[PBE] TiSiO₄ (space group Cmmm, #65): polycrystalline shear wave velocity = 5.910 km s⁻¹, elastic Debye temperature θD = 926.4 K
[MACE-MPA-0 (machine-learned potential)] W₃TaSi₈ (space group I4/mmm, #139): E_f = -0.37 eV per atom
[LDA] Pb2TiTaO6 (space group P4/mmm): N(E) within ~0.2 eV of EF = 0.291 states/eV per atom
[r2SCANh] CuScS₂ (space group P3m1, #156), at 3 GPa: theoretical lowest direct band-gap energy E_dir = 2.479 eV; vs measured: CuScS2 (P3m1) at ambient pressure: smallest direct gap = 2.3 eV (optical absorption)
[vdW-DF-cx] PdK₂C₂ (space group P3̄m1, #164): min. optical phonon freq. at Γ (imag. as negative) = 51.63 cm^-1
[MS2] WS2, sheet, +3% biaxial strain in its plane: ΔE vs. the undeformed cell = 28.86 meV/atom, mean normal membrane stress (tension positive) = 5.127 N/m
[PW91] C40 VGe2 (space group P6422): N(E) within ~0.2 eV of EF = 0.631 states/eV per atom
[PET-OMAD-S (machine-learned potential)] Pb₂Cs₂Cl₃Br₃ (space group P4̄m2, #115), +3% biaxial strain in the (001) plane: ΔE vs. the undeformed cell = 10.82 meV/atom, mean biaxial stress (tension positive) = 1.423 GPa
[HSE06@PBE] ordered GaTe₀.₅S₀.₅ (space group Ima2, #46): theoretical lowest direct band-gap energy E_dir = 0.473 eV
[GFN1-xTB (tight binding)] AlGa₂As₃ (space group Imm2, #44), +1% biaxial strain in the (001) plane: ΔE vs. the undeformed cell = 1.162 meV/atom, mean biaxial stress (tension positive) = 0.780 GPa
[optB88-vdW] Sn2CGe (space group P-4m2): c33 = 94.14 GPa, c44 = 45.18 GPa, polycrystalline Poisson's ratio ν (Hill average) = 0.247, calculated Vickers hardness (empirical relation) = 5.735 GPa, polycrystalline longitudinal sound velocity = 4.409 km s⁻¹, polycrystalline shear wave velocity = 2.555 km s⁻¹
[SevenNet-l3i5 (machine-learned potential)] MoHfN₂ (space group P3̄m1, #164): atomic volume = 11.2 Å³/atom
[PBE] BiHfBaNaO₆ (space group F4̄3m, #216): density = 7.281 g/cm^3
[LDA] ScGe₂SbTe₅ (space group P3m1, #156): theoretical lowest direct band-gap energy E_dir = 0.396 eV
[r²SCAN] NiMgKO₆I (space group P312, #149), +2.4% biaxial strain in the (0001) plane: average electron effective mass = 0.68 m_0
[r²SCAN] CaF2 (space group Pnma), -1% uniaxial strain along [010]: atomic volume = 12.3 Å³/atom; vs measured: unstrained CaF2 (Fm-3m): volume = 13.50 Å³/atom (100 K, diffraction)
[PBEsol] FeSr₂TeO₆ (space group Fm3̄m, #225): E_f = -2.01 eV per atom
[PBEsol] HfSSe, two-dimensional (2D) nanosheet, -0.5% biaxial strain in its plane: ΔE vs. the undeformed cell = 0.655 meV/atom, mean normal membrane stress (tension positive) = -0.482 N/m
[MACE-MPA-0 (machine-learned potential)] AlY₂InN₄ (space group P3m1, #156), P3m1 order with 10% unlike pairs: E_f = -0.98 eV per atom
[PBE] Cr4AlPbC2 (space group P-6m2): magnetic moment = 0.31 μ_B/atom
[r²SCAN] Ni4GeSi (space group Pmmn): atomic volume = 11.1 Å³/atom
[HSE06@PBE] wurtzite BN, -1% uniaxial strain along [11-20]: theoretical band-gap energy = 6.49 eV; vs measured: unstrained BN (phase not stated): band gap = 5.9 eV (298 K)
[PBEsol] Zn₂Pb₂S₃Se (space group P3m1, #156): E_f = -0.48 eV per atom
[PBEsol] Mo₂WTa₂C₅ (space group P3m1, #156), +1% biaxial strain in the (0001) plane: N(E) within ~0.2 eV of EF = 0.414 states/eV per atom, ΔE vs. the undeformed cell = 4.338 meV/atom, mean biaxial stress (tension positive) = 7.252 GPa
[PBEsol] WC-type MoN (space group P6̄m2, #187), +1.6% biaxial strain in the (0001) plane: atomic volume = 10.1 Å³/atom; vs measured: unstrained MoN (P63mc): volume = 10.01 Å³/atom (diffraction)
[PBEsol] Ni₂PtMn₃Sb₃ (space group P3m1, #156), -1% biaxial strain in the (0001) plane: εzz (z normal to the (0001) plane) = 1.010 %
[PET-MAD-S 1.6 (machine-learned potential)] Al₂Mo (space group I4/mmm, #139): min. optical phonon freq. at Γ (imag. as negative) = 263.2 cm^-1
[PBE] GaInSc₄N₆ (space group C2/m, #12), -3% biaxial strain in the (001) plane (remark: doubtful): directionally averaged hole effective mass (harmonic mean) = 0.402 m_0, ΔE vs. the undeformed cell = 24.43 meV/atom
[PBEsol] SnGeSeTe (space group Amm2, #38), -1.5% biaxial strain in the (001) plane: unit-cell parameter a = 5.831 Å, b-axis length = 5.856 Å, unit-cell edge length c = 17.89 Å, density = 6.491 g/cm^3, average nearest-neighbor distance = 2.801 Å, shortest Se nearest-neighbour distance = 2.643 Å
[PBE] Ga₂CuGeN₄ (space group P6̄m2, #187), on the lattice of CuGa2SiN4: theoretical band-gap energy = 0.00 eV
[PBE0@PBE] ordered Sn₀.₂₅Ge₀.₇₅O₂ (space group C2/m, #12), +1% biaxial strain in the (001) plane: theoretical band-gap energy = 3.16 eV
[r²SCAN] NbZrB₄ (space group P6/mmm, #191), on the lattice of TiNbB4: theoretical band-gap energy = 0.00 eV